Calculated properties

DFT (PBEsol) predicts that YAlO<sub>3</sub> (space group No. 26) has a lowest optical phonon at the zone centre (negative if imaginary) of 118.1 cm⁻¹.

TM predicts that the AcOH(110) surface (space group No. 216) (8.3 Å thick layer) has a surface energy of 0.82 J/m2.

PET-OMat-S (machine-learned potential) gives Li2BeSiSe4 (space group I-4) an elastic constant C44 of 31.08 GPa and a Poisson's ratio (Hill average) of 0.285.

r2SCAN+D3(BJ)+SOC predicts that Li on the W site in orthorhombic WP<sub>2</sub> (on 1 of 12 sublattice sites) has a density of states within about 0.4 eV of the Fermi level of 0.208 states/eV per atom.

vdW-DF2 predicts that As substituting for S (next to 4 Bi) in SrBi2S4 (space group Cmcm) (12.5% As) has a net spin moment of the cell of 0.944 μB and a largest spin moment on one atom of 0.595 μB.

MACE-MPA-0 (machine-learned potential) gives Mn<sub>2</sub>Fe<sub>7</sub>Co (space group No. 1) (remark: doubtful) an energy of mixing from MnFe4 and MnCo4 in the C2/m structure of -8.411 meV/atom.

DFT (PBEsol) predicts that the LiMgCl<sub>2</sub>Br(010) surface (space group No. 11) (11.3 Å thick layer) has an electron affinity of 2.38 eV.

DFT (PBEsol) predicts that Ge on the S site (site 2 of 3) in Ag<sub>3</sub>PS<sub>4</sub> (space group No. 31) (on 1 of 16 sublattice sites) has a calculated widest gap near the Fermi level of 0.841 eV and a calculated gap between filled and empty levels of 0.841 eV. Measurements on undoped Ag3PS4 (Pmn21) find a band gap of 2.43 eV (powder, diffuse reflectance).

DFT (r2SCAN) gives Zn on the Al site in Zr<sub>3</sub>In<sub>2</sub>Al (space group No. 123) (on 1 of 4 sublattice sites) a density of states within about 0.4 eV of the Fermi level of 0.630 states/eV per atom.

DFT (r2SCAN) predicts that Nb on the Ti site in TiNi<sub>2</sub>ZnAl<sub>4</sub> (space group No. 139) (on 1 of 4 sublattice sites) has a density of states within about 0.4 eV of the Fermi level of 0.369 states/eV per atom.

r2SCAN+rVV10 predicts that a neutral In vacancy (site 2 of 4) in In<sub>8</sub>P<sub>5</sub>As<sub>2</sub>Sb (space group No. 38) (32-atom supercell, referenced to the pure elements) (remark: doubtful) has a defect formation energy of 2.61 eV.

PET-OMat-S (machine-learned potential) gives the BaMg<sub>2</sub>Zn<sub>2</sub>Ge<sub>2</sub>(11-20) surface (space group No. 166) (4.5 Å thick layer) a surface energy of 0.48 J/m2.

DFT (LDA) gives a (110) film of BaPdTe (about 11 Å thick (on the ordered crystal's own axes), with Ca for the outermost Ba) a calculated smallest direct gap of 0.680 eV.

hybrid DFT (HSE06) gives the RbHgF<sub>2</sub>Br(010) surface (space group No. 11) (4.8 Å thick layer) an ionization energy of 7.04 eV.

BEEF-vdW predicts that Fe on the Co site in TaNbRu<sub>5</sub>Co (space group No. 123) (on 1 of 4 sublattice sites) (remark: doubtful: it includes the strain energy of another functional's geometry) has a substitution energy of 0.15 eV.

hybrid DFT (HSE06) gives Ge on the Al site in Mo<sub>5</sub>RuAl<sub>2</sub> (space group No. 115) (on 1 of 8 sublattice sites) a density of states within about 0.4 eV of the Fermi level of 0.436 states/eV per atom.

PET-MAD-S 1.6 (machine-learned potential) predicts that Au<sub>5</sub>Ga<sub>2</sub>Sn<sub>2</sub> (space group No. 2) has an energy of formation of -0.13 eV/atom.

hybrid DFT (HSE06) predicts that Tl<sub>2</sub>SeI<sub>4</sub> (space group No. 139) has a lattice constant a of 8.160 Å, a lattice constant c of 9.174 Å, a density of 5.412 g/cm³, a mean distance to the nearest neighbour of 3.050 Å and a shortest distance between two atoms of 2.796 Å.

SevenNet-0+D3(BJ) (machine-learned potential) gives a neutral Al vacancy in InAlAsSb (space group No. 156) (36-atom supercell, referenced to the pure elements) a defect formation energy of 1.39 eV.

DFT (r2SCAN) gives the MgTi(101) surface (space group No. 129) (10.9 Å thick layer) a work function of 3.60 eV.

SevenNet-0 (machine-learned potential) gives Na on the Zr site (14-fold site) in Zr<sub>3</sub>Pt<sub>5</sub> (space group No. 123) (on 1 of 12 sublattice sites) a substitution energy of 2.09 eV.

TASK predicts that P on the Se site (site 6 of 6) in TiSnTaSe<sub>6</sub> (space group No. 156) (on 1 of 24 sublattice sites) has a density of states within about 0.4 eV of the Fermi level of 0.286 states/eV per atom.

PET-OMat-S (machine-learned potential) predicts that MgWRh<sub>2</sub> (space group No. 123) has a lowest optical phonon at the zone centre (negative if imaginary) of 133.5 cm⁻¹.

DFT (r2SCAN) predicts that Sr<sub>2</sub>UCuAgS<sub>5</sub> (space group No. 8) has a net moment of 0.20 μB/atom.